{"formula": "amorphous HfO2 bearing 6.7 OH groups per square nanometer", "case": "surface Hf atom (bonded to 6 O, and to N of the adsorbate; 3.2 Å below the adsorbate-free surface's top heavy atom) beside intact adsorbed SiMe2(NMe2)2, coverage 0.84 per nm²", "xc": "HSE06 ΔSCF on r2SCAN+rVV10 geometries", "remark": "its lab check passed, but had no case like this; one small patch, and a learned potential made the glass; less sure for a transition metal in a compound", "ΔEB(Hf 4f7/2) relative to the substrate line [eV]": 0.30}
{"formula": "β-ZrF4(100) with one additional formula unit of ZrF4", "case": "ligand transfer F* + TiCl4 → Cl* + TiFCl3, which hands Cl to the added Zr atom (originally bonded to 6 F), 1.54 nm² cell", "xc": "ωB97M-V//r2SCAN+rVV10", "remark": "not checked against measurements", "reactant adsorption energy before reaction (negative means binding) [eV]": -1.15, "reaction energy at infinite separation of both reactants and products [eV]": 0.05, "energy of the adsorbed products relative to the separated reactants, before desorption [eV]": -0.96, "energy change on desorption of the gaseous product [eV]": 1.01}
{"formula": "amorphous indium gallium oxide (1:2 In:Ga) with one O replaced by F", "case": "charge -1, as a fluoride ion, with two electrons trapped near it, with F bonded to Ga at 1.86 Å, Ga at 2.14 Å", "xc": "r2SCAN", "remark": "a learned potential made the glass", "highest harmonic wavenumber of the defect with the host atoms frozen [cm^-1]": 440, "q_Bader of that F [e]": -0.79}
{"formula": "amorphous-phase InGaZnO4", "case": "Zn atom (bonded to 4 O; to 5 O without the defect; 2.54 Å from the defect) at an O vacancy (charge 0; the missing O was bonded to 1 In and 3 Zn; nearest metals Zn at 1.6 Å, Zn at 1.8 Å, In at 1.9 Å, Zn at 2.5 Å and Ga at 3.3 Å)", "xc": "r2SCAN", "remark": "such values missed their lab check; a learned potential made the glass", "⁶⁷Zn quadrupolar coupling constant C_Q [MHz]": -24.0, "quadrupole asymmetry parameter η": 0.76}
{"formula": "the reaction MoO2Cl2* + Si* → MoO2Cl* + SiCl* on Si-terminated hexagonal MoSi2(10-11)", "xc": "harmonic transition-state theory on RPBE//rev-vdW-DF2", "log10(kf/s⁻¹) at 200 °C, per site at unit coverages": 1.7, "log10(kf/s⁻¹) at 300 °C, per site at unit coverages": 3.7, "log10(kf/s⁻¹) at 400 °C, per site at unit coverages": 5.0, "log10 of the reverse rate constant in s⁻¹ at 300 °C, per site at unit coverages": -0.7}
{"formula": "NaAuSn", "sg": "Pnma", "case": "axes b < a < c", "xc": "r2SCAN", "lattice constant a [Å]": 7.513, "lattice parameter b [Å]": 4.601, "unit-cell parameter c [Å]": 8.098, "experiment": "a = 7.476, b = 4.53, c = 8.088 Å (diffraction, on the paper's own axes)"}
{"formula": "C", "sg": "Fd-3m", "case": "under a constant hydrostatic pressure of 8 GPa, in shear on (111) along [11-2], other stresses relaxed, stress and strain counted from the hydrostatic state", "xc": "HSE06 on r2SCAN geometries", "remark": "on a coarse k-mesh that may miss the band edges", "energy gap Eg at the strain of maximum r2SCAN stress [eV]": 0.00}
{"formula": "MoCl* on N-precovered Mo(110), 7.1 N nm⁻²", "case": "1.12 nm² cell", "xc": "rev-vdW-DF2", "shortest bond between an Mo atom of the adsorbate and an Mo atom of the surface [Å]": 2.67, "Mo–Cl bond length in the adsorbate [Å]": 2.27}
{"formula": "gas-phase ion-pair formation e⁻ + i-C3F7CN → (CF3)2CCN⁺ + F⁻ + e⁻", "case": "parent molecule: heptafluoroisobutyronitrile", "xc": "ωB97M-V//ωB97X-D3(BJ)", "remark": "not checked against measurements", "Eth (thermochemical, 0 K) [eV]": 11.77}
{"formula": "gas-phase dissociative ionization e⁻ + Zr(OMe) → Zr + OCH3⁺ (rearranged) + 2 e⁻", "xc": "PBE0-D3(BJ)//ωB97X-D3(BJ)", "remark": "not checked against measurements; an atom's spin-orbit lowering may be too small", "Eth (thermochemical, 0 K) [eV]": 12.07}
{"formula": "a-In-Zn-O (cation ratio In:Zn = 1:5)", "case": "O atom (bonded to 3 In and 1 Zn at 2.10 to 2.35 Å), defect-free, quenched sample 1", "xc": "r2SCAN", "remark": "such values missed their lab check; a learned potential made the glass", "¹⁷O quadrupolar coupling constant C_Q [MHz]": 2.57, "quadrupole asymmetry parameter η": 0.88}
{"formula": "CH3CH2C(C)(O)CHCHC(ads) → CH3CH2C(O)CHCHC(ads) + C(ads) on Rh(211)", "xc": "optB88-vdW//rev-vdW-DF2", "remark": "not checked against measurements", "ΔrE for separately adsorbed species [eV]": -0.46}
{"formula": "wurtzite GaN with 8.33% Gd on the cation sublattice", "case": "(0001) film at -3% biaxial strain, one quasi-random Ga44Gd4N48 cell, uniform polarization reversal through the layered hexagonal structure", "xc": "r2SCAN+rVV10", "spontaneous polarization Ps (half the switched charge along c) [μC/cm2]": 140.6, "mean anion–cation relative displacement [Å]": 1.385, "effective charge of an anion over its travel [e]": -2.88}
{"formula": "Ca–Cs pair (neutral atoms, isolated)", "case": "lowest electronic state found, head-on collision, by centre-of-mass energy", "xc": "scalar-relativistic LDA", "remark": "not checked against measurements", "distance of closest approach at 1000 eV [Å]": 0.609, "distance of closest approach at 3000 eV [Å]": 0.4198}
{"formula": "the gas-phase dissociation BBrI2 → BI2 + Br", "xc": "B2GP-PLYP-D3(BJ)//ωB97X-D3(BJ)", "remark": "not checked against measurements", "energy required to break the bond at T = 0 K [eV]": 4.13}
{"formula": "H-terminated Si(001)-(2×1) apart from the reaction site, with one subsurface Sb atom directly below the reaction site", "case": "reaction Cl* + H* → HCl(g) (recombinative desorption) at neighbouring atoms of two dimers in one row (Si-Cl and Si-H), 2.36 nm² cell", "xc": "RPBE//r2SCAN+rVV10", "remark": "not checked against measurements", "reaction energy with products still adsorbed [eV]": 1.84}
{"formula": "BN", "sg": "F-43m", "case": "interstitial P, charge +3, no free-carrier scattering", "xc": "HSE06 (partly with r2SCAN force constants) + T-matrix and Boltzmann transport", "remark": "the same calculation in r2SCAN missed its lab check on dopants that give free carriers; the defect's scattering is probably a little low; from a small supercell, whose images affect the defect strongly", "κL at room temperature with 1 × 10¹⁷ defects/cm³ [W/m-K]": 901, "phonon thermal conductivity at room temperature and a defect density of 1 × 10¹⁸ cm⁻³ [W/m-K]": 870, "phonon contribution to the thermal conductivity at room temperature with 1 × 10¹⁹ defects per cm³ [W/m-K]": 682, "lattice heat conductivity for 1 × 10²⁰ defects per cubic centimetre at room temperature [W/m-K]": 327, "κ_lat(300 K) at a defect concentration of 1×10²¹ cm⁻³ [W/m-K]": 119}
{"formula": "interstitial H at the (110) twin boundary in NiSi with the MnP structure", "case": "one solute atom per 0.68 nm²", "xc": "r2SCAN", "remark": "not checked against measurements; the fracture surfaces are metastable", "change in Griffith work of interfacial separation per solute atom (Rice-Wang, negative if embrittling), solute at the energetically preferred site on either fracture surface [eV]": -1.39, "solute-induced change in work of separation, with the solute at its most stable site on either fracture surface [J/m²]": -0.33, "free surface segregation energy E_seg (bulk NiSi interstitial reference, solute in its lowest-energy site on either fracture surface, exothermic negative) [eV]": -1.45}
{"formula": "adsorbed [Ru(acac)3] on the (10-11) surface of ruthenium", "case": "acac: acetylacetonate", "xc": "detailed balance with unit sticking on optB88-vdW//rev-vdW-DF2", "remark": "the same calculation in rev-vdW-DF2 missed its lab check on binding energies; close to its periodic image, so may depend on the cell's size", "log10 of the rate constant for desorption in s⁻¹ at 200 °C": -33.7, "log10 of the rate constant for desorption in s⁻¹ at 300 °C": -23.6, "log10 of the rate constant for desorption in s⁻¹ at 400 °C": -16.5}
{"formula": "gaseous CoCl2(NMe3)⁻", "case": "anion of: dichloro(trimethylamine)cobalt", "xc": "ωB97M-V//ωB97X-D3(BJ)", "spin multiplicity of the lowest electronic state": 3}
{"formula": "third transition state in the aqueous cleavage of the Ge-Si bond of Ge(SiH3)(OH)2-SiH3 (a cluster model of SiGe) by F⁻", "case": "no further explicit waters, etchant at 1 mol/L, associative path; at this point: H transfer", "xc": "ωB97M-V/SMD//B3LYP-D4", "central Ge atomic charge (IAO) [e]": 1.35, "IAO charge on the leaving Si [e]": -0.01}
{"formula": "AlN", "case": "pair made of a C dopant on a N site and a N vacancy, charge +1, spin 1/2, about Cs symmetry, nucleus: Al with 4 N at 1.87 to 1.91 Å, 2.98 Å from the atom with the most spin, mean of 2 alike", "xc": "HSE06", "remark": "the sign means little, as η is near 1", "²⁷Al quadrupolar coupling constant [MHz]": -3.04, "η": 0.93}
{"formula": "a single Os adatom on monolayer MoS2", "xc": "PBEsol", "remark": "the same calculation in r2SCAN+rVV10 missed its lab check on metal adatoms", "adatom binding energy relative to the free atom (negative = bound) [eV]": -3.794}
{"formula": "the gas-phase reaction InMe3 + H2O → InMe2(OH) + CH4", "xc": "ωB97M(2)//PBE0-D3(BJ)", "remark": "not checked against measurements", "ΔH_298K for the reaction [kJ/mol]": -73.2}
{"formula": "bulk crystalline CuO", "sg": "P21/c", "case": "etch reaction CuO(s) + 2 HCOOH(g) → Cu(HCOO)2(g) + H2O(g)", "xc": "HSE06-D3(BJ)//r2SCAN+rVV10", "remark": "only r2SCAN+rVV10 has a lab check's verdict; r2SCAN+rVV10 distorts this crystal's cell", "energy change of the overall reaction per etched atom [eV]": 0.78}
{"formula": "amorphous Si2N2O with 1.7 NH2, 3.4 OH and 3.4 NH per nm²", "case": "band of the rock of NH2 bonded to Si (mixed with the motion of the slab's own bonds; the higher in wavenumber of 2 such; one mode per cell), 1.2 nm² cell", "xc": "r2SCAN+rVV10", "remark": "not checked against measurements; one small patch, and a learned potential made the glass", "out-of-plane IR intensity per cell [km/mol]": 0.1}
{"formula": "reaction 2 RuCl2(CO)3(g) + 13/3 SiH3N(CH3)2(g) → Ru2Si3(s) + 4/3 SiHCl3(g) + 13/3 CH3NCH2(g) + 6 CO(g) + 8 H2(g)", "xc": "r2SCAN+rVV10//rev-vdW-DF2", "remark": "this method missed its lab check, putting depositions too far uphill", "electronic reaction energy ΔEr [eV]": 4.89, "free energy of reaction, ΔGr, at 200 °C and a partial pressure of 1 bar for each gas [eV]": -4.43, "free energy of reaction, ΔGr, at 300 °C and a partial pressure of 1 bar for each gas [eV]": -6.10, "free energy of reaction, ΔGr, at 400 °C and a partial pressure of 1 bar for each gas [eV]": -7.77}
{"formula": "short-circuited Ru(0001)/wurtzite AlN(0001)/Ru(0001) capacitor", "case": "12 cation planes thick, hcp Ru strained to fit the film, abrupt single-domain model, at the interface that the polarization points away from", "xc": "r2SCAN+rVV10", "remark": "not checked against measurements", "number of contacts per unit area between film N and electrode Ru atoms [per nm²]": 12.0, "shortest distance from a film nitrogen atom to an electrode ruthenium atom [Å]": 2.18, "average N(film)–Ru(electrode) contact distance [Å]": 2.21, "number of contacts per unit area between film Al and electrode Ru atoms [per nm²]": 16.0, "shortest distance from a film aluminum atom to an electrode ruthenium atom [Å]": 2.79, "average Al(film)–Ru(electrode) contact distance [Å]": 2.91}
{"formula": "monoclinic P21/c HfO2 with 3.12% Sn substitution on the cation sublattice and 3.12% uncompensated vacancies on the O sublattice", "case": "stress-free, one quasi-random Hf31SnO62 cell", "xc": "PBEsol", "remark": "not checked against measurements", "relative energy with respect to the ferroelectric Pca2_1 phase [meV per formula unit]": -63.4}
{"formula": "amorphous Al2O3 bearing 7.2 OH groups per square nanometer", "case": "surface Al atom (bonded to 4 O; 3.4 Å below the adsorbate-free surface's top heavy atom) beside intact adsorbed MoF6, coverage 0.90 per nm²", "xc": "r2SCAN on r2SCAN+rVV10 geometries", "remark": "one small patch, and a learned potential made the glass; the surface is metastable, as it has a lower form; includes a rearrangement of the slab; at best metastable, as a reacted form is lower; a bond of the surface opens", "Bader atomic charge q(Al) in the electronic ground state [e]": 2.48, "net Bader charge of the core-ionized aluminum atom, core-hole charge included [e]": 2.92}
{"formula": "a-In-Zn-O (cation ratio In:Zn = 5:1)", "case": "O atom (bonded to 3 In and 1 Zn at 2.03 to 2.18 Å), defect-free, quenched sample 2", "xc": "HSE06 on r2SCAN geometries", "remark": "such values missed their lab check; a learned potential made the glass", "¹⁷O quadrupolar coupling constant C_Q [MHz]": -1.51}
{"formula": "the gas-phase dissociation TaH4 → TaH3 + H", "xc": "CCSD(T)//ωB97X-D3(BJ)", "remark": "not checked against measurements", "energy required to break the bond at T = 0 K [eV]": 3.00}